DFT results

Formula; Symmetry; Theory; Calculated lowest direct bandgap [eV]; experimental value
tetragonal bismuth niobate; I4₁/a; r2SCAN; 3.461; BiNbO4 (P-1): band gap 3.36 eV (powder, diffuse reflectance)